Calculated properties

[rev-vdW-DF2] AlB3P4 (space group Pmm2): volume = 17.3 Å³/atom
[MACE-MPA-0 (machine-learned potential)] ZnAl2SiO6 (space group I4/m): volume = 10.6 Å³/atom
[PET-OMat-S (machine-learned potential)] Ga (space group I-43d), uniaxially strained by -3% along [110]: volume = 19.1 Å³/atom [lab value: unstrained Ga (Cmcm): volume = 18.68 Å³/atom (257 K, diffraction)]
[PBEsol] Ge2SiN4 (space group I-42d), +1% biaxial strain in the (001) plane: volume = 10.8 Å³/atom
[GFN1-xTB (tight binding)] ordered AlP0.75As0.25 (space group R3m), uniaxially strained by +1% along [11-20]: volume = 21.6 Å³/atom
[r2SCAN] costibite (CoSbS): volume = 17.0 Å³/atom [lab value: volume = 17.15 Å³/atom (diffraction)]
[PET-OMAD-S (machine-learned potential)] HfZr3Si4 (space group Pmmm): volume = 17.4 Å³/atom
[optB88-vdW] MoPt2Ni3Si6 (space group P4mm): volume = 13.6 Å³/atom
[SevenNet-l3i5 (machine-learned potential)] CsRbHfCl6 (space group F-43m): volume = 33.1 Å³/atom
[PBEsol] In2GaAlO6 (space group Cm), (001) plane strained biaxially by -3%: volume = 11.1 Å³/atom
[PBE] Sr4Bi3 (space group I-43d), +1.2% uniaxial strain along [111]: volume = 38.7 Å³/atom [lab value: unstrained Sr4Bi3 (I-43d): volume = 36.81 Å³/atom (diffraction)]
[LDA] CuAu-ordered In0.5Ga0.5Sb: volume = 30.7 Å³/atom
[PBEsol] Sc2AuGaGe2 (space group Pmm2): volume = 17.6 Å³/atom
[PBEsol] BaSnO3 (space group Imma), uniaxially strained by -0.8% along [001]: volume = 14.0 Å³/atom [lab value: unstrained BaSnO3 (Pm-3m): volume = 13.87 Å³/atom (diffraction)]
[RPBE+D3] ordered GaAs0.75P0.25 (space group P-43m): volume = 23.0 Å³/atom
[PBE+D3(BJ)] WReS2Te2 (space group P-6m2): volume = 19.9 Å³/atom
[GFN1-xTB (tight binding)] ordered Si0.5Ge0.5 (space group P2_1/m), (001) plane strained biaxially by +2.4%: volume = 23.9 Å³/atom
[PBE] ordered Al0.75Ga0.25Sb (space group P-43m), pressurized to 3 GPa: volume = 28.6 Å³/atom
[PET-OMAD-S (machine-learned potential)] AlN, uniaxially strained by +1.6% along [11-20]: volume = 10.5 Å³/atom [lab value: unstrained AlN (P63mc): volume = 10.43 Å³/atom (diffraction)]
[PBEsol] Nb: volume = 17.5 Å³/atom [lab value: volume = 17.98 Å³/atom (diffraction)]
[PBEsol] Ta2TiC2Si (space group I4mm): volume = 13.4 Å³/atom
[PBE] Na2SrSnO4 (space group P-6m2): volume = 16.5 Å³/atom
[PBE+D3(BJ)] Ga2TeSe (space group P-3m1), -2% biaxial strain in the (0001) plane: volume = 26.4 Å³/atom
[CHGNet 0.3.0 (machine-learned potential)] PbZrO3 (space group I4/mcm): volume = 14.6 Å³/atom [lab value: PbZrO3 (Pbam): volume = 14.27 Å³/atom (100 K, diffraction)]